Benchmark for C10H22Cl4Se2Sn (C2/c)

### Volume
| source | value | notes |
|---|---|---|
| r2SCAN+D3(BJ) | 11.42 Å³/atom | calculated |
| HSE06+D3 | 11.78 Å³/atom | calculated |
| rVV10 | 11.44 Å³/atom | calculated |
| MACE-MPA-0+D3(BJ) (machine-learned potential) | 12.67 Å³/atom | calculated |
| r2SCAN+rVV10 | 11.23 Å³/atom | calculated |
| experiment | 11.67 Å³/atom | 120 K, diffraction |